DFT results

vdW-DF2 gives C [Fd-3m] a G$_H$ of 461.5 GPa, a VRH-averaged elastic modulus E of 973.5 GPa, a C44 of 487.8 GPa, an aggregate shear-wave velocity V$_S$ of 11.88 km s⁻¹ and a Debye temperature from elastic wave velocities of 2108 K. When C (Fd-3m) is measured, the shear modulus is 535 GPa (diamond), the Young's modulus is 1180 GPa (diamond, polycrystal, CVD), the C44 is 576.8 GPa (diamond structure), the transverse speed of sound is 12.35 km/s (295 K, Voigt-Reuss-Hill average of measured elastic constants) and the Debye temperature is 2230 K (compiled low-temperature limit).
WC predicts that Fe [Im-3m] (-1.6% biaxial strain in the (001) plane) has a density of electronic states g(E) within roughly 0.2 eV on either side of the Fermi level of 0.933 states/eV per atom, a mean Fermi velocity ⟨v$_F$⟩ of 4.427 10⁵ m/s, a near-E$_F$ spin polarization of 36.26 % and a largest single-site spin moment (m$_{max}$) of 2.013 μ_B. In the lab, unstrained Fe (Im-3m) shows an ordered moment of 2.18 μB (for Fe, net of 3d and 4s parts, neutron diffraction).
SevenNet-l3i5 (machine-learned potential) gives Ba$_2$HfTiO$_6$ [Fm-3m, #225] an E$_f$ of -3.23 eV atom⁻¹.
PBE predicts that CuGe$_2$HfO$_5$ [P3m1, #156] (remark: doubtful: it includes the strain energy of another functional's geometry) has an E$_f$ of -1.54 eV atom⁻¹.
HSE06@PBE gives Ag₂PbPI [No. 156] a calculated energy band gap of 1.28 eV.
PET-MAD-S 1.6 (machine-learned potential) predicts that RbScO$_2$ [P6$_3$/mmc, #194] (-4.5% equibiaxial strain in (0001)) has a V/N of 13.6 Å³/atom. In the lab, unstrained RbScO2 (P63/mmc) shows a volume of 14.63 Å³/atom (diffraction).
MACE-MPA-0 (machine-learned potential) predicts that Si2TeO3 [C2] has a lowest Γ-point phonon frequency excluding acoustic modes (imaginary reported as negative) of 56.97 1/cm.
r2SCAN predicts that ScVSn$_2$ [Pmn2$_1$, #31] (collinear AFM, moments changing sign from one (001) plane to the next) has a density of electronic states g(E) within roughly 0.2 eV on either side of the Fermi level of 0.634 states/eV per atom and a largest single-site spin moment (m$_{max}$) of 2.252 μ_B.
PBE+D3(BJ) gives Mo$_2$SSe$_3$ [P-6m2, #187] an E$_f$ of -0.76 eV atom⁻¹.
revPBE gives ScGaN$_2$ [R-3m, #166] (cell parameters taken from ScInN$_2$) an effective mass of electrons of 0.57 m₀.
MACE-MPA-0 (machine-learned potential) gives 2H-GaP a V/N of 21.0 Å³/atom. Experiment gives GaP (F-43m) a volume of 20.24 Å³/atom (diffraction).
PBEsol gives NbC [P-6m2, #187] (cell parameters taken from NbN) a mean nearest-neighbour distance of 2.216 angstrom and a ⟨d⟩ from the C site to its 6 NNs of 2.216 angstrom.
LDA gives VC [P-6m2] (-2% biaxial strain in the (0001) plane) a calculated energy band gap of 0.00 eV. In experiments on unstrained VC (NaCl type, Fm-3m), the band gap is 0 eV (a metal, no gap).
HSE06 gives GeSi3 [P21/m] a calculated minimum vertical band gap of 0.898 eV.
r2SCAN predicts that a two-dimensional crystal of TiSn$_2$S$_3$Se$_3$ (uniaxially strained by +0.5% along a shortest lattice vector) (remark: doubtful) has a valence band maximum below the vacuum level of 6.38 eV.
PBEsol gives InCuSn$_2$ [Pmma, #51] (cell parameters taken from AuCuSn$_2$) a density of electronic states g(E) within roughly 0.2 eV on either side of the Fermi level of 0.394 states/eV per atom.